Relaxed structures from a DFT study of Pt on Li's site in LiNbO3 (R3c)

They can include metastable forms and reference structures, such as a clean host or a free molecule. Learned potentials proposed many of the starting structures, and made any amorphous part.

A periodic cell (Li37Nb38O114Pt, atomic moments summing to 0.9 μB), relaxed in r2SCAN:
190
Lattice="7.7065 10.3818 4.6279 12.8441 -1.4831 -4.6279 -5.1376 11.8649 -4.6279" pbc="T T T"
O 8.579 11.729 -7.676
O 8.401 8.93 -7.617
O 6.026 10.499 -7.536
Li 10.287 8.924 -6.951
Li 5.116 8.874 -6.903
Li 7.695 13.364 -6.906
Nb 10.269 5.934 -6.236
Nb 2.561 10.378 -6.218
Nb 7.692 10.368 -6.24
Nb 10.275 14.835 -6.223
O 9.281 4.565 -5.359
O 11.945 5.747 -5.356
O 6.819 5.771 -5.354
O 4.458 7.473 -5.351
O 9.595 7.471 -5.351
O 1.59 8.994 -5.352
O 11.848 9.028 -5.364
O -0.824 10.161 -5.388
O 9.375 10.211 -5.356
O 12.157 11.934 -5.353
O 4.148 13.458 -5.354
O 9.287 13.468 -5.354
O 6.812 14.65 -5.357
O 11.956 14.666 -5.352
O 9.589 16.373 -5.353
O 11.841 17.901 -5.358
O 12.2 3.007 -5.331
O 6.721 9.018 -5.326
O 4.229 10.202 -5.332
O 1.876 11.917 -5.343
O 7.035 11.922 -5.345
Li 10.289 2.938 -4.61
Li 2.579 7.408 -4.609
Li 7.712 7.418 -4.606
Li 12.839 7.417 -4.62
Li -0.002 11.86 -4.614
Li 5.145 11.857 -4.608
Li 10.273 11.864 -4.616
Li 7.715 16.307 -4.618
Li 12.851 16.318 -4.609
Nb -2.539 13.406 -3.956
Nb 10.232 -0.04 -3.875
Nb 7.71 4.446 -3.928
Nb 12.846 4.445 -3.917
Nb 0.013 8.887 -3.909
Nb 5.14 8.898 -3.907
Nb 10.271 8.906 -3.925
Nb 2.574 13.343 -3.911
Nb 7.705 13.335 -3.914
Nb 12.833 13.355 -3.915
Nb 10.278 17.797 -3.916
Nb 15.419 17.82 -3.916
O 3.587 3.088 -3.066
O 11.267 7.541 -3.051
O 13.807 11.983 -3.054
O 6.13 16.414 -3.052
O 8.536 -0.163 -3.036
O 5.821 1.535 -3.043
O 10.949 1.523 -3.025
O 8.692 3.093 -3.035
O 13.846 3.094 -3.03
O 6.034 4.282 -3.041
O 11.167 4.261 -3.042
O 3.26 5.987 -3.039
O 8.391 5.992 -3.044
O 13.53 5.993 -3.048
O 1 7.521 -3.04
O 6.128 7.534 -3.028
O -1.671 8.723 -3.046
O 3.459 8.72 -3.037
O 8.599 8.721 -3.041
O 13.734 8.718 -3.045
O 0.676 10.438 -3.038
O 5.823 10.437 -3.032
O 10.96 10.444 -3.046
O 16.088 10.447 -3.027
O -1.567 12.046 -3.031
O 3.562 11.98 -3.036
O 8.695 11.979 -3.039
O 0.901 13.177 -3.035
O 6.027 13.168 -3.038
O 11.156 13.178 -3.04
O 16.303 13.163 -3.033
O -1.853 14.898 -3.029
O 3.26 14.886 -3.044
O 8.395 14.882 -3.045
O 13.529 14.897 -3.042
O 1.002 16.432 -3.042
O 11.268 16.437 -3.036
O 16.404 16.435 -3.047
O 3.468 17.618 -3.047
O 8.596 17.604 -3.049
O 13.739 17.622 -3.04
O 10.952 19.334 -3.032
Li 7.694 1.489 -2.295
Li 0.001 5.935 -2.294
Li 5.144 5.937 -2.293
Li 10.279 5.93 -2.323
Li 15.408 5.932 -2.304
Li 2.566 10.383 -2.294
Li 7.707 10.379 -2.301
Li 12.835 10.374 -2.303
Li 0.016 14.838 -2.287
Li 5.137 14.822 -2.291
Li 10.275 14.833 -2.302
Li 15.411 14.835 -2.309
Li 7.755 19.243 -2.309
Nb 5.229 20.611 -1.675
Nb 10.282 2.938 -1.618
Nb 0.093 2.994 -1.623
Nb 5.158 2.985 -1.612
Nb 2.576 7.427 -1.597
Nb 7.715 7.409 -1.606
Nb 12.84 7.406 -1.61
Nb 17.955 7.413 -1.599
Nb -0.005 11.88 -1.602
Nb 5.138 11.865 -1.597
Nb 10.276 11.864 -1.604
Nb 15.38 11.883 -1.593
Nb 2.57 16.312 -1.594
Nb 7.711 16.303 -1.606
Nb 12.857 16.32 -1.608
O 19.194 10.688 -0.853
O 1.818 2.949 -0.762
O 11.851 6.03 -0.751
O 2.097 -0.081 -0.661
O 4.171 1.614 -0.732
O 6.828 2.786 -0.734
O 4.478 4.52 -0.732
O 9.585 4.498 -0.736
O 1.58 6.071 -0.722
O 6.726 6.052 -0.722
O 4.251 7.24 -0.725
O 9.391 7.234 -0.733
O 14.514 7.233 -0.726
O 12.156 8.946 -0.737
O 17.263 8.922 -0.679
O 1.884 8.964 -0.727
O 7.031 8.954 -0.718
O 4.147 10.503 -0.718
O 9.282 10.493 -0.738
O 14.387 10.489 -0.746
O 1.678 11.693 -0.724
O 6.813 11.678 -0.725
O 11.943 11.687 -0.721
O 4.449 13.403 -0.722
O 9.592 13.406 -0.728
O 14.685 13.438 -0.737
O 1.578 14.95 -0.724
O 6.711 14.948 -0.742
O 11.852 14.956 -0.73
O 4.253 16.135 -0.733
O 9.387 16.133 -0.724
O 1.886 17.842 -0.723
O 7.023 17.84 -0.728
O 4.156 19.365 -0.737
O 1.657 20.53 -0.747
O 16.957 11.74 -0.627
Li 7.702 4.441 0.016
Li 2.614 4.524 0.033
Li 5.139 8.9 0.019
Li 10.285 8.895 -0.016
Li 15.38 8.896 0.02
Li 12.834 13.35 0.014
Li 2.565 13.352 0.024
Li 7.702 13.35 -0.003
Li 5.142 17.777 0.03
Nb 5.149 5.936 0.717
Nb 10.262 5.868 0.671
Nb 2.562 10.395 0.713
Nb 7.716 10.361 0.703
Nb 12.862 10.371 0.702
Nb 5.137 14.833 0.713
Nb 10.3 14.837 0.698
O 11.007 7.424 1.547
O 8.439 11.932 1.533
O 6.171 13.498 1.546
O 3.467 5.758 1.584
O 5.822 7.481 1.579
O 3.562 9.023 1.587
O 8.719 9.008 1.59
O 13.831 8.998 1.587
O 6.041 10.216 1.603
O 11.177 10.172 1.566
O 8.605 14.65 1.587
O 5.826 16.376 1.586
Li 10.361 11.854 2.233
Li 7.689 7.407 2.329
Li 5.125 11.906 2.252
Pt 7.913 10.962 4.066

A periodic cell (Li37Nb38O114Pt, charge +2, atomic moments summing to 0.9 μB), relaxed in r2SCAN:
190
Lattice="7.7065 10.3818 4.6279 12.8441 -1.4831 -4.6279 -5.1376 11.8649 -4.6279" pbc="T T T"
Pt 7.724 10.361 -9.096
O 6.157 10.469 -7.785
O 8.582 11.664 -7.782
O 8.447 8.841 -7.585
Li 5.136 8.89 -6.962
Li 7.711 13.351 -6.962
Li 10.322 8.882 -6.928
Nb 10.303 5.931 -6.226
Nb 2.571 10.362 -6.226
Nb 7.726 10.364 -6.172
Nb 10.264 14.848 -6.229
O 12.17 3.052 -5.373
O 9.285 4.571 -5.357
O 6.818 5.751 -5.365
O 4.464 7.479 -5.371
O 9.603 7.471 -5.365
O 1.582 9.015 -5.352
O 6.728 9.011 -5.355
O 11.848 9.024 -5.371
O -0.888 10.209 -5.368
O 4.27 10.204 -5.389
O 1.902 11.921 -5.366
O 7.015 11.912 -5.384
O 12.167 11.926 -5.372
O 4.145 13.474 -5.368
O 9.279 13.453 -5.396
O 6.819 14.649 -5.374
O 11.95 14.651 -5.364
O 9.592 16.376 -5.354
O 11.865 17.921 -5.368
O 11.964 5.764 -5.35
O 9.396 10.236 -5.346
Li 10.29 3.002 -4.638
Li 2.576 7.413 -4.62
Li 7.716 7.405 -4.615
Li 12.855 7.423 -4.618
Li 0.036 11.844 -4.637
Li 5.135 11.868 -4.622
Li 10.292 11.88 -4.612
Li 7.707 16.318 -4.622
Li 12.838 16.312 -4.634
Nb 10.187 0.098 -3.996
Nb -2.426 13.389 -4.002
Nb 12.856 4.448 -3.916
Nb 7.73 4.454 -3.934
Nb -0.001 8.889 -3.915
Nb 5.126 8.899 -3.916
Nb 10.291 8.886 -3.91
Nb 2.572 13.338 -3.925
Nb 7.716 13.357 -3.925
Nb 12.834 13.363 -3.935
Nb 15.422 17.689 -3.932
Nb 10.281 17.806 -3.916
O 5.824 1.54 -3.054
O 10.971 1.531 -3.055
O 3.559 3.088 -3.056
O 8.705 3.082 -3.057
O 13.855 3.076 -3.058
O 3.259 5.996 -3.051
O 8.392 5.986 -3.051
O 6.132 7.541 -3.052
O -1.686 8.706 -3.053
O 8.605 8.716 -3.055
O 13.742 8.721 -3.05
O 0.678 10.441 -3.053
O 5.822 10.441 -3.058
O -1.586 11.982 -3.062
O 3.562 11.986 -3.054
O 8.705 11.988 -3.06
O 13.837 11.98 -3.055
O 0.887 13.168 -3.063
O 6.038 13.168 -3.064
O 11.17 13.171 -3.057
O 16.305 13.165 -3.054
O 3.252 14.896 -3.054
O 8.399 14.894 -3.057
O 13.534 14.89 -3.056
O 0.998 16.436 -3.053
O 6.136 16.437 -3.059
O 11.28 16.44 -3.055
O 3.465 17.628 -3.053
O 8.607 17.625 -3.052
O 13.744 17.622 -3.065
O 10.968 19.354 -3.055
O 8.606 -0.161 -3.045
O 6.028 4.268 -3.05
O 11.173 4.264 -3.05
O 13.537 5.988 -3.044
O 0.995 7.537 -3.044
O 11.282 7.529 -3.044
O 3.453 8.725 -3.05
O 10.966 10.434 -3.048
O 16.106 10.439 -3.05
O -1.859 14.878 -3.046
O 16.396 16.372 -3.048
Li 7.697 1.492 -2.292
Li 5.143 5.947 -2.311
Li 10.281 5.934 -2.315
Li 15.408 5.925 -2.317
Li 0.004 5.955 -2.314
Li 2.57 10.383 -2.313
Li 7.71 10.383 -2.312
Li 12.836 10.374 -2.308
Li 0.027 14.837 -2.292
Li 5.147 14.827 -2.317
Li 10.281 14.833 -2.317
Li 15.408 14.801 -2.291
Li 7.732 19.273 -2.317
Nb 0.034 3.036 -1.667
Nb 5.167 3.009 -1.654
Nb 17.915 7.43 -1.662
Nb 5.179 20.681 -1.671
Nb 10.281 2.965 -1.613
Nb 2.574 7.418 -1.602
Nb 7.705 7.423 -1.609
Nb 12.854 7.41 -1.602
Nb 0.002 11.867 -1.615
Nb 5.148 11.867 -1.612
Nb 10.275 11.862 -1.611
Nb 15.36 11.87 -1.647
Nb 2.581 16.298 -1.63
Nb 7.714 16.319 -1.611
Nb 12.85 16.318 -1.612
O 1.832 0.024 -0.768
O 4.142 1.576 -0.766
O 19.501 10.582 -0.825
O 1.704 20.633 -0.775
O 1.68 2.782 -0.744
O 6.804 2.786 -0.741
O 4.45 4.496 -0.733
O 9.587 4.508 -0.735
O 11.856 6.049 -0.737
O 1.578 6.056 -0.734
O 6.708 6.053 -0.739
O 4.25 7.237 -0.729
O 9.386 7.233 -0.74
O 14.537 7.231 -0.74
O 1.889 8.962 -0.735
O 7.027 8.961 -0.74
O 12.17 8.951 -0.727
O 17.289 8.962 -0.75
O 4.146 10.509 -0.737
O 9.284 10.502 -0.742
O 14.427 10.5 -0.736
O 1.681 11.693 -0.734
O 6.822 11.687 -0.743
O 11.955 11.679 -0.736
O 17.08 11.707 -0.733
O 4.461 13.415 -0.749
O 9.599 13.41 -0.742
O 14.726 13.405 -0.743
O 1.581 14.959 -0.74
O 6.715 14.963 -0.747
O 11.858 14.951 -0.738
O 4.249 16.15 -0.745
O 9.395 16.142 -0.744
O 1.885 17.871 -0.749
O 7.032 17.868 -0.743
O 4.151 19.396 -0.732
Li 2.564 4.471 0.001
Li 7.695 4.451 -0.002
Li 5.147 8.908 -0.018
Li 10.273 8.9 -0.024
Li 15.398 8.886 0.006
Li 12.842 13.339 -0.008
Li 2.582 13.359 -0.011
Li 7.708 13.353 -0.027
Li 5.168 17.784 0.006
Nb 5.144 5.938 0.706
Nb 10.265 5.904 0.68
Nb 2.559 10.404 0.687
Nb 7.715 10.386 0.704
Nb 12.843 10.379 0.706
Nb 5.136 14.841 0.694
Nb 10.297 14.843 0.684
O 6.144 13.487 1.547
O 3.464 5.742 1.582
O 5.824 7.474 1.589
O 10.972 7.467 1.573
O 3.565 9.017 1.574
O 8.705 9.013 1.566
O 13.852 9.023 1.583
O 6.034 10.208 1.568
O 11.17 10.202 1.591
O 8.397 11.93 1.567
O 8.598 14.68 1.557
O 5.826 16.377 1.581
Li 7.708 7.436 2.299
Li 5.168 11.883 2.263
Li 10.265 11.867 2.253

A periodic cell (Li37Nb38O114Pt, charge +4, atomic moments summing to 0.9 μB), relaxed in r2SCAN with forces of up to 0.22 eV/Å left:
190
Lattice="7.7065 10.3818 4.6279 12.8441 -1.4831 -4.6279 -5.1376 11.8649 -4.6279" pbc="T T T"
Pt 7.697 10.368 -9.092
O 8.38 8.987 -7.803
O 6.194 10.508 -7.816
O 8.556 11.642 -7.818
Li 5.123 8.891 -6.966
Li 10.288 8.887 -6.982
Li 7.707 13.358 -6.977
Nb 10.308 5.944 -6.236
Nb 2.572 10.354 -6.24
Nb 10.248 14.846 -6.239
Nb 7.72 10.376 -6.142
O 12.156 3.01 -5.37
O 9.275 4.587 -5.37
O 6.809 5.746 -5.383
O 11.958 5.755 -5.355
O 4.46 7.483 -5.387
O 9.584 7.498 -5.412
O 1.573 9.023 -5.357
O 6.735 8.995 -5.384
O 11.847 9.019 -5.386
O -0.915 10.219 -5.366
O 4.274 10.2 -5.41
O 9.407 10.233 -5.382
O 1.905 11.926 -5.378
O 7.001 11.918 -5.39
O 12.168 11.924 -5.383
O 9.268 13.448 -5.407
O 4.139 13.48 -5.381
O 6.817 14.648 -5.382
O 11.945 14.639 -5.376
O 9.593 16.376 -5.36
O 11.876 17.929 -5.376
Li 10.281 3.037 -4.662
Li 0.047 11.832 -4.665
Li 12.798 16.299 -4.667
Li 2.568 7.414 -4.63
Li 7.712 7.398 -4.626
Li 12.847 7.412 -4.628
Li 5.125 11.87 -4.631
Li 10.288 11.879 -4.62
Li 7.707 16.318 -4.627
Nb 10.136 0.158 -4.045
Nb 7.74 4.459 -3.95
Nb 2.556 13.315 -3.952
Nb -2.391 13.402 -4.035
Nb 12.816 13.382 -3.954
Nb 15.383 17.59 -4.015
Nb 12.853 4.446 -3.921
Nb -0.007 8.888 -3.923
Nb 5.119 8.896 -3.926
Nb 10.287 8.882 -3.924
Nb 7.714 13.365 -3.926
Nb 10.273 17.808 -3.924
O 5.812 1.539 -3.062
O 10.977 1.539 -3.071
O 3.553 3.09 -3.064
O 8.701 3.079 -3.078
O 13.859 3.072 -3.068
O 6.023 4.271 -3.058
O 11.167 4.261 -3.067
O 3.248 5.996 -3.057
O 8.39 5.987 -3.063
O 6.132 7.543 -3.069
O 11.277 7.527 -3.058
O -1.704 8.705 -3.074
O 3.451 8.718 -3.06
O 8.601 8.716 -3.074
O 13.728 8.724 -3.064
O 0.669 10.448 -3.071
O 5.815 10.441 -3.074
O 10.952 10.435 -3.066
O 16.101 10.427 -3.064
O -1.597 11.977 -3.074
O 3.556 11.99 -3.064
O 8.704 11.99 -3.072
O 13.838 11.979 -3.067
O 0.879 13.173 -3.081
O 6.035 13.165 -3.073
O 11.173 13.173 -3.061
O 16.306 13.165 -3.067
O 3.253 14.896 -3.062
O 8.394 14.899 -3.059
O 13.536 14.9 -3.08
O 0.994 16.446 -3.063
O 6.135 16.437 -3.062
O 11.284 16.443 -3.073
O 3.467 17.621 -3.069
O 8.611 17.626 -3.051
O 13.741 17.652 -3.086
O 10.961 19.364 -3.07
O 8.61 -0.155 -3.05
O 13.523 5.982 -3.05
O 0.982 7.54 -3.049
O -1.866 14.87 -3.048
O 16.381 16.395 -3.043
Li 7.684 1.499 -2.297
Li 10.28 5.935 -2.335
Li 15.365 5.9 -2.333
Li 0.001 5.957 -2.329
Li 5.141 5.965 -2.323
Li 2.566 10.377 -2.347
Li 7.705 10.382 -2.329
Li 12.808 10.374 -2.317
Li 0.026 14.845 -2.299
Li 5.162 14.812 -2.323
Li 10.273 14.837 -2.33
Li 15.407 14.794 -2.287
Li 7.738 19.266 -2.329
Nb 17.794 7.439 -1.769
Nb 0.058 3.048 -1.693
Nb 5.177 3.039 -1.679
Nb 15.318 11.87 -1.686
Nb 2.609 16.244 -1.678
Nb 5.187 20.656 -1.715
Nb 10.285 2.955 -1.628
Nb 2.565 7.414 -1.609
Nb 7.703 7.426 -1.623
Nb 12.848 7.413 -1.608
Nb -0.035 11.867 -1.643
Nb 5.147 11.865 -1.625
Nb 10.265 11.856 -1.621
Nb 7.708 16.318 -1.61
Nb 12.845 16.326 -1.628
O 4.127 1.567 -0.787
O 1.678 2.785 -0.752
O 6.796 2.787 -0.752
O 14.538 7.226 -0.758
O 1.875 8.962 -0.753
O 7.022 8.964 -0.759
O 19.62 10.426 -0.78
O 4.135 10.513 -0.753
O 1.673 11.706 -0.755
O 6.817 11.686 -0.756
O 17.12 11.705 -0.793
O 4.471 13.419 -0.754
O 14.733 13.396 -0.753
O 1.579 14.967 -0.754
O 1.866 17.891 -0.793
O 7.03 17.876 -0.756
O 4.117 19.414 -0.754
O 4.446 4.497 -0.731
O 9.587 4.507 -0.747
O 1.559 6.052 -0.749
O 6.697 6.065 -0.748
O 11.856 6.051 -0.742
O 4.237 7.24 -0.728
O 9.381 7.233 -0.748
O 12.165 8.95 -0.728
O 17.308 8.953 -0.739
O 9.275 10.499 -0.75
O 14.435 10.501 -0.735
O 11.95 11.668 -0.75
O 9.601 13.408 -0.749
O 6.716 14.963 -0.733
O 11.857 14.957 -0.744
O 9.385 16.141 -0.745
O 4.24 16.157 -0.738
Li 5.145 8.918 -0.086
Li 10.259 8.899 -0.062
Li 7.713 13.339 -0.053
Li 2.558 4.495 -0.006
Li 7.683 4.459 -0.034
Li 15.38 8.873 0.006
Li 12.84 13.33 -0.03
Li 2.589 13.376 -0.039
Li 5.185 17.785 -0.009
Nb 10.259 5.877 0.649
Nb 2.5 10.456 0.622
Nb 5.141 5.943 0.703
Nb 7.701 10.386 0.685
Nb 12.833 10.382 0.704
Nb 5.141 14.827 0.701
Nb 10.312 14.844 0.664
O 3.517 9.011 1.547
O 6.009 10.207 1.539
O 8.39 11.925 1.549
O 3.463 5.741 1.578
O 5.835 7.485 1.603
O 10.961 7.463 1.573
O 8.683 9.01 1.562
O 13.848 9.03 1.577
O 11.152 10.21 1.598
O 6.13 13.466 1.59
O 8.602 14.659 1.569
O 5.812 16.379 1.579
Li 7.72 7.394 2.198
Li 5.148 11.868 2.214
Li 10.262 11.875 2.217
O 6.847 8.892 3.868
O 9.454 10.416 3.861

A periodic cell (Li37Nb38O114Pt, charge +5, atomic moments summing to 1.8 μB), relaxed in r2SCAN:
190
Lattice="7.7065 10.3818 4.6279 12.8441 -1.4831 -4.6279 -5.1376 11.8649 -4.6279" pbc="T T T"
Pt 7.706 10.369 -9.068
O 8.346 9.001 -7.794
O 6.21 10.512 -7.805
O 8.566 11.646 -7.793
Li 10.293 8.879 -6.956
Li 7.715 13.364 -6.97
Li 5.12 8.889 -6.947
Nb 10.302 5.943 -6.224
Nb 2.572 10.355 -6.226
Nb 10.247 14.856 -6.22
Nb 7.718 10.391 -6.11
O 9.268 4.584 -5.36
O 6.806 5.744 -5.368
O 4.459 7.486 -5.374
O 9.584 7.499 -5.4
O 6.732 9 -5.371
O 11.842 9.019 -5.375
O -0.931 10.224 -5.361
O 4.271 10.203 -5.393
O 9.408 10.236 -5.362
O 1.899 11.929 -5.364
O 6.992 11.929 -5.366
O 12.165 11.925 -5.372
O 4.139 13.472 -5.369
O 9.27 13.452 -5.394
O 6.817 14.647 -5.37
O 11.946 14.642 -5.356
O 11.875 17.926 -5.36
O 12.157 2.996 -5.35
O 11.951 5.747 -5.343
O 1.568 9.026 -5.349
O 9.591 16.38 -5.345
Li 10.28 3.038 -4.66
Li 0.03 11.828 -4.667
Li 12.784 16.296 -4.658
Li 2.565 7.421 -4.617
Li 7.711 7.4 -4.617
Li 12.841 7.407 -4.619
Li 5.122 11.868 -4.605
Li 10.289 11.88 -4.601
Li 7.716 16.316 -4.614
Nb 10.114 0.147 -4.048
Nb -2.374 13.451 -4.003
Nb 15.372 17.565 -4.024
Nb 12.853 4.45 -3.909
Nb 7.741 4.454 -3.938
Nb -0.012 8.894 -3.914
Nb 5.117 8.897 -3.91
Nb 10.288 8.881 -3.908
Nb 2.543 13.304 -3.941
Nb 7.715 13.369 -3.906
Nb 12.811 13.387 -3.941
Nb 10.276 17.808 -3.909
O 10.979 1.524 -3.06
O 3.56 3.099 -3.059
O 8.7 3.071 -3.07
O 13.873 3.073 -3.06
O 11.168 4.251 -3.06
O 8.39 5.981 -3.05
O 6.132 7.543 -3.058
O -1.707 8.699 -3.062
O 8.602 8.713 -3.06
O 5.814 10.442 -3.056
O 10.95 10.435 -3.051
O 16.094 10.428 -3.052
O 0.657 10.458 -3.068
O -1.623 11.978 -3.069
O 8.702 11.99 -3.058
O 13.833 11.976 -3.056
O 0.87 13.179 -3.068
O 6.038 13.165 -3.052
O 16.308 13.16 -3.053
O 3.256 14.892 -3.057
O 13.539 14.897 -3.063
O 0.998 16.449 -3.055
O 6.135 16.416 -3.057
O 11.288 16.444 -3.063
O 3.474 17.618 -3.058
O 13.742 17.654 -3.067
O 10.956 19.37 -3.055
O 8.599 -0.151 -3.039
O 5.8 1.533 -3.048
O 6.023 4.27 -3.047
O 3.247 6.001 -3.048
O 13.523 5.982 -3.039
O 11.276 7.524 -3.048
O 0.979 7.55 -3.04
O 3.448 8.721 -3.048
O 13.722 8.723 -3.049
O 3.551 11.992 -3.047
O 11.173 13.174 -3.045
O -1.825 14.895 -3.026
O 8.399 14.901 -3.044
O 16.383 16.394 -3.033
O 8.614 17.615 -3.038
Li 10.283 5.928 -2.352
Li 7.671 1.499 -2.285
Li 15.351 5.902 -2.323
Li 0.005 5.973 -2.319
Li 5.144 5.971 -2.313
Li 2.558 10.376 -2.341
Li 7.705 10.379 -2.318
Li 12.795 10.372 -2.308
Li 5.166 14.793 -2.305
Li 10.275 14.84 -2.325
Li 15.411 14.79 -2.272
Li 0.043 14.856 -2.269
Li 7.78 19.238 -2.321
Nb 17.785 7.43 -1.769
Nb 5.23 20.566 -1.805
Nb 5.177 3.044 -1.671
Nb 0.061 3.069 -1.709
Nb 15.304 11.867 -1.682
Nb 2.619 16.223 -1.68
Nb 10.298 2.91 -1.641
Nb 2.562 7.42 -1.597
Nb 7.704 7.419 -1.614
Nb 12.844 7.41 -1.596
Nb -0.048 11.867 -1.635
Nb 5.144 11.861 -1.609
Nb 10.262 11.858 -1.608
Nb 7.705 16.315 -1.596
Nb 12.851 16.336 -1.619
O 4.11 1.57 -0.783
O 9.57 4.483 -0.753
O 19.638 10.393 -0.756
O 17.12 11.698 -0.786
O 1.863 17.883 -0.794
O 7.027 17.878 -0.75
O 1.668 2.749 -0.727
O 6.794 2.781 -0.743
O 4.44 4.497 -0.72
O 11.855 6.035 -0.741
O 1.553 6.054 -0.744
O 6.692 6.062 -0.739
O 4.232 7.242 -0.717
O 9.382 7.22 -0.74
O 14.531 7.223 -0.742
O 12.158 8.944 -0.716
O 17.314 8.947 -0.716
O 1.869 8.965 -0.741
O 7.024 8.958 -0.747
O 4.131 10.513 -0.738
O 9.272 10.499 -0.74
O 14.426 10.5 -0.719
O 1.66 11.708 -0.744
O 6.816 11.682 -0.733
O 11.946 11.665 -0.736
O 4.469 13.418 -0.741
O 9.597 13.407 -0.731
O 14.731 13.394 -0.743
O 1.579 14.966 -0.743
O 6.718 14.959 -0.715
O 11.857 14.959 -0.738
O 9.382 16.145 -0.728
O 4.242 16.152 -0.723
O 4.115 19.444 -0.724
O 1.707 20.752 -0.735
Li 5.14 8.923 -0.098
Li 10.245 8.888 -0.121
Li 7.714 13.337 -0.063
Li 7.659 4.446 -0.038
Li 2.554 4.514 0
Li 15.366 8.864 0.015
Li 12.841 13.327 -0.027
Li 2.586 13.377 -0.033
Li 5.191 17.777 0.014
Nb 10.237 5.795 0.605
Nb 2.486 10.461 0.629
Nb 5.137 5.941 0.712
Nb 7.695 10.377 0.693
Nb 12.833 10.38 0.71
Nb 5.139 14.824 0.714
Nb 10.333 14.856 0.658
O 3.463 5.749 1.594
O 10.996 7.415 1.563
O 5.831 7.487 1.615
O 3.507 9.016 1.567
O 8.685 8.989 1.565
O 13.839 9.029 1.591
O 6.011 10.203 1.554
O 11.134 10.204 1.614
O 8.404 11.903 1.584
O 6.136 13.452 1.608
O 8.612 14.658 1.59
O 5.813 16.369 1.594
Li 7.708 7.375 2.182
Li 5.135 11.865 2.21
Li 10.296 11.904 2.179
O 9.359 10.384 3.88
